MACE-MPA-0 (machine-learned potential) run on NbTaLi₂O₆ (space group R3̄, rhombohedral) (remark: without LO-TO splitting) finished: ω_max(Γ) = 883 cm⁻¹
r2SCAN run on TaWAl (space group P-6m2) (remark: without LO-TO splitting) finished: ω_max(Γ) = 250 cm⁻¹
r2SCAN run on BiCdBaF (space group P4/nmm, tetragonal), +2% strain along [001], no Poisson relaxation (remark: without LO-TO splitting) finished: ω_max(Γ) = 210 cm⁻¹
Stillinger-Weber (force field) run on WSSe, sheet, -1.5% biaxial strain in its plane (remark: without LO-TO splitting) finished: ω_max(Γ) = 482 cm⁻¹
LDA run on ZnCdS₂ (space group P4̄m2, tetragonal), uniaxially strained by +1% along [110] (remark: without LO-TO splitting) finished: ω_max(Γ) = 315 cm⁻¹
PET-OMat-S (machine-learned potential) run on RuCoPtSi6 (space group P3m1) (remark: without LO-TO splitting) finished: ω_max(Γ) = 362 cm⁻¹
vdW-DF-C09 run on AgO₄I (space group I4̄2m, tetragonal), (001) plane strained biaxially by +0.5% (remark: without LO-TO splitting) finished: ω_max(Γ) = 660 cm⁻¹
PBEsol run on alpha-NiS (space group P63/mmc) (remark: without LO-TO splitting) finished: ω_max(Γ) = 290 cm⁻¹; vs measured: NiS (R3m): highest zone-centre phonon = 370 cm⁻¹ (Raman)
PBEsol run on Zn₂SeTe (space group R3m, rhombohedral), (0001) plane strained biaxially by +1.5%, remaining dimensions unchanged (remark: without LO-TO splitting) finished: ω_max(Γ) = 206 cm⁻¹
PBE+D4 run on 2H epsilon-GaSe (remark: without LO-TO splitting) finished: ω_max(Γ) = 335 cm⁻¹; vs measured: highest zone-centre phonon = 308 cm⁻¹ (ε, 298 K, A1' mode, Raman)
PBEsol run on Sn₃SeTe₂ (space group P3̄m1, trigonal), pressurized to 4 GPa (remark: without LO-TO splitting) finished: ω_max(Γ) = 156 cm⁻¹
LDA run on MoWN₂ (space group Pmm2, orthorhombic) (remark: without LO-TO splitting) finished: ω_max(Γ) = 595 cm⁻¹